NaCaCu2O4 (Amm2); r²SCAN+rVV10; atomic volume 12.0 Å³ per atom
hafnium disulphide (HfS2) (P42/mnm); r²SCAN+rVV10; atomic volume 22.4 Å³ per atom
RbY2CuS4 (Cmcm); r²SCAN+rVV10; atomic volume 23.1 Å³ per atom
BiSeCl (C2/m); r²SCAN+D4; atomic volume 30.4 Å³ per atom
LiV3Os4 (Im-3m); DFT (r2SCAN); atomic volume 13.2 Å³ per atom
RbMo2SbO8 (C2/c); r²SCAN+rVV10; atomic volume 16.3 Å³ per atom
LiBa2CuAs2 (Pmma); DFT (r2SCAN); atomic volume 26.1 Å³ per atom
La3HoO4Te2 (P4mm); DFT (r2SCAN); atomic volume 21.5 Å³ per atom
ordered AgI0.5Cl0.5 (P3m1); r²SCAN+rVV10; atomic volume 30.2 Å³ per atom
Sc3Ir3GeP2 (P-62m); DFT (r2SCAN); atomic volume 15.5 Å³ per atom
MgZr (Pm-3m); DFT (r2SCAN); atomic volume 21.8 Å³ per atom
barium pernitride (BaN2) (C2/m); r²SCAN+D3; atomic volume 19.1 Å³ per atom; vs measured: BaN2 (C2/c): volume = 18.37 Å³/atom (295 K, diffraction)
PaRh2Cu (P4/mmm); DFT (PBEsol); atomic volume 15.7 Å³ per atom
BaSr3Pd (Pm-3m); DFT (r2SCAN); atomic volume 46.6 Å³ per atom
Pt2ZnGe2 (P-3m1); DFT (r2SCAN); atomic volume 16.8 Å³ per atom
NaSi2BO6 (I41/a); DFT (r2SCAN); atomic volume 11.7 Å³ per atom
Sr2Y5As5 (I4/mmm); r²SCAN+rVV10; atomic volume 29.4 Å³ per atom
CdIn4I6 (P4/mnc); r²SCAN+rVV10; atomic volume 35.5 Å³ per atom; vs measured: volume = 36.39 Å³/atom (diffraction)
Cs2Li2ZrTe4 (C2/m); DFT (PBEsol); atomic volume 32.2 Å³ per atom
MgCoGa (P4/nmm); DFT (r2SCAN); atomic volume 15.7 Å³ per atom
Li2Hf(CN2)3 (R-3c); DFT (r2SCAN); atomic volume 11.5 Å³ per atom
Li3NiNCl (P-6m2); DFT (r2SCAN); atomic volume 22.1 Å³ per atom
LaCuCd (P-62m); DFT (PBEsol); atomic volume 22.3 Å³ per atom
Ca2Pt2Ge (Immm); DFT (PBE); atomic volume 21.5 Å³ per atom
sodium thioarsenite (Na3AsS3) (R3c); DFT (r2SCAN); atomic volume 22.1 Å³ per atom; vs measured: Na3AsS3 (P213): volume = 22.45 Å³/atom (diffraction)
Ca3IrPt2Sn3 (P-62m); DFT (r2SCAN); atomic volume 21.9 Å³ per atom
disodium chromate (Na2CrO4) (R-3); DFT (r2SCAN); atomic volume 14.9 Å³ per atom; vs measured: Na2CrO4 (Cmcm): volume = 13.84 Å³/atom (diffraction)
Pd3S8 (R-3); DFT (r2SCAN); atomic volume 18.3 Å³ per atom
LaNi2Si (R-3m); DFT (r2SCAN); atomic volume 17.4 Å³ per atom; vs measured: volume = 17.63 Å³/atom (293 K, diffraction)
sodium trioxovanadate(V) (NaVO3) (Cc); DFT (r2SCAN); atomic volume 11.1 Å³ per atom; vs measured: NaVO3 (Pnma): volume = 13.85 Å³/atom (diffraction)
Ac2SnCl2 (P-3m1); r²SCAN+rVV10; atomic volume 33.6 Å³ per atom
NiGeS (Pmn21); DFT (r2SCAN); atomic volume 15.1 Å³ per atom